Task: estimate the r2SCAN result for KLi2As (#59).
Answer: formation energy -0.72 eV per atom

Q: What does r2SCAN give for HgSi2O4 (F-43m)?
A: The hole mass in the heaviest direction is 2.41 mₑ, the least vertical distance from the holes' band to the next, near its edge is 2.99 eV and the electrons' least distance to the next band, among the states near their edge is 1.90 eV.

Task: estimate the r2SCAN result for Li2BaPb (#59).
Answer: magnetic moment 0.00 μB per atom

Q: What does rev-vdW-DF2 give for PbZrTe (#129)?
A: The magnetic moment is 0.00 μB per atom.

Task: estimate the r2SCAN result for KPd2Sb2 (#139).
Answer: share of sunlight that a flat surface absorbs 41 %, plasmonic quality −ε1/ε2 at 633 nm 0.36, reflectance at 633 nm 53 %, transmittance of daylight through a film 10 nm thick 47 %, contrast of the reflectance between polarisations at 633 nm 24 points and ratio of the second-greatest to the greatest of the three principal plasma energies 1

Task: estimate the HSE06 result for CsRbSn2O3 (R-3m).
Answer: magnetic moment 0.00 μB per atom

Q: What does r2SCAN give for Ba2HfO4 (#139)?
A: The density-of-states mass of the electrons is 0.56 mₑ, the electron mass in the lightest direction is 0.49 mₑ, the electron mass in the heaviest direction is 0.78 mₑ, the electrons' distance to the next band at their edge is 0.26 eV, the density-of-states mass of the holes is 4.96 mₑ and the hole mass in the lightest direction is 0.94 mₑ.

Q: What does r2SCAN+rVV10 give for KBr3 (Pbca)?
A: The change of the mean refractive index with pressure is 83.30 10⁻³ per GPa, the largest acousto-optic figure of merit for longitudinal sound is 269.9 10⁻¹⁵ s³/kg and the largest Brillouin figure n⁷p²/ρv is 2339.5 10⁻⁹ m² s/kg.

Task: estimate the HSE06 result for Cu2HfTe3 (#12).
Answer: calculated least direct gap 0.79 eV

Task: estimate the r2SCAN+rVV10 result for rock-salt PbSe (Fm-3m).
Answer: volume 28.9 Å³ per atom
As measured, it has a volume of 28.71 Å³/atom (diffraction).

Task: estimate the HSE06 result for SbSeBr (#62).
Answer: calculated band gap 1.86 eV
When it is measured, the band gap is 1.84 eV (SbSI type).

Task: estimate the r2SCAN+D4 result for Ti(CN2)2 (#60).
Answer: formation energy -0.46 eV per atom